Computed values

We ran PET-MAD-S 1.6 (machine-learned potential) on K2Na2PoTe in P4mm, tetragonal (1:1 superlattice) and found that its θD from the mean sound velocity is 165.6 K. We ran DFT-r2SCAN on TiFe2Ga in P4/mmm, tetragonal (remark: doubtful: it relaxed to a cell whose proportions differ from the given one's by over 8%) and found that its polycrystalline longitudinal sound velocity is 5.692 km/s, its transverse elastic wave velocity in the polycrystal is 3.325 km/s and its θD from the mean sound velocity is 464.5 K. When La2Y2PTeSe2 in Pm, monoclinic (1:1 superlattice) is calculated with MACE-MPA-0 (machine-learned potential), the compression modulus is 66 GPa. When MnVFeSi in F-43m (1 + 1 superlattice) is calculated with DFT-HSE06 (remark: not the ground state; doubtful), the computed band gap is 0.0 eV. When cubic TiAl3 is calculated with DFT-HSE06, the computed band gap is 0.0 eV. Experiment gives TiAl3 (phase not stated) a band gap of 0 eV (metallic, no gap). When Hf4Pd in I4/mmm, tetragonal is calculated with DFT-PBEsol, the formation energy per atom is -0.3 eV per atom. We ran revTPSS on Cd2TeSSe4 in C2/m, monoclinic (1:1 superlattice) and found that its computed band gap is 0.0 eV. We ran OFR2 on AlB2-type MgB2 in P6/mmm, hexagonal and found that its atomic volume is 10 Å³/atom. In experiments on it, the volume is 9.68 Å³/atom (diffraction). We ran DFT-r2SCAN on La2ZrTiSiGe in P222, orthorhombic (2:2 superlattice) and found that its formation energy per atom is -0.7 eV per atom. We ran DFT-PBEsol on NaLiB2C2 in P-6m2, hexagonal (2:2 superlattice) and found that its atomic volume is 8 Å³/atom. When TaCo3 in I4/mmm is calculated with MACE-MPA-0 (machine-learned potential), the formation energy per atom is -0.2 eV per atom. When SrY2S4 in P2/m, monoclinic is calculated with DFT-r2SCAN, the formation energy per atom is -2.4 eV per atom. We ran PET-MAD-S 1.6 (machine-learned potential) on ordered In2Se0.5S0.5 in R-3m, rhombohedral (2:2 superlattice) and found that its elastic constant C44 is 23.99 GPa, its ν (Hill average) is 0.237, its polycrystalline longitudinal sound velocity is 2.820 km/s, its transverse elastic wave velocity in the polycrystal is 1.656 km/s and its θD from the mean sound velocity is 182.4 K. We ran DFT-PBEsol on ordered MgS0.5Te0.5 in I-42d, tetragonal and found that its formation energy per atom is -1.1 eV per atom. We ran PET-OMat-S (machine-learned potential) on B4SbAsP2 in Pm, monoclinic (1:1 superlattice) and found that its formation energy per atom is 0.0 eV per atom. We ran BEEF-vdW on Co2ZrSi2 in I4/mmm, tetragonal and found that its atomic volume is 14 Å³/atom. When Zn4S2SeTe in P-4m2, tetragonal is calculated with PET-OMat-S (machine-learned potential), the formation energy per atom is -0.7 eV per atom. When rock-salt InSe is calculated with DFT-PBEsol, the atomic volume is 24 Å³/atom. We ran DFT-HSE06 on CoAu2Ni2 in I4mm, tetragonal and found that its total magnetic moment per atom is 0.7 μ_B/atom. We ran PBEsol+DMFT on L21 MnCo2Ge and found that its largest long-lived d-shell local moment in the paramagnetic state is 3.367 μB and its maximum equal-time d-shell moment is 3.553 μB. We ran HSEsol on Ca2Al2Ga2SnGe in Cmmm (1 + 1 superlattice) and found that its density of states within about 0.4 eV of the Fermi energy is 0.344 states/eV per atom. When a 2D sheet of CoSe (double layer, interlayer rotation 180°, Se–Se eclipsed across the interface) is calculated with DFT-HSE06, the density of states within about 0.2 eV of the Fermi energy is 0.593 states/eV per atom. We ran AM05 on MnCu4ZnGa2 in P4/mmm, tetragonal and found that its total magnetic moment per atom is 0.4 μ_B/atom. When IrCo4Ni in C2 is calculated with PET-OMat-S (machine-learned potential), the arithmetic mean of the Voigt and Reuss shear moduli is 97.71 GPa, the aggregate Young's modulus Y (VRH) is 243.5 GPa, the ν (Hill average) is 0.246, the polycrystalline longitudinal sound velocity is 4.992 km/s, the transverse elastic wave velocity in the polycrystal is 2.897 km/s and the θD from the mean sound velocity is 423.2 K.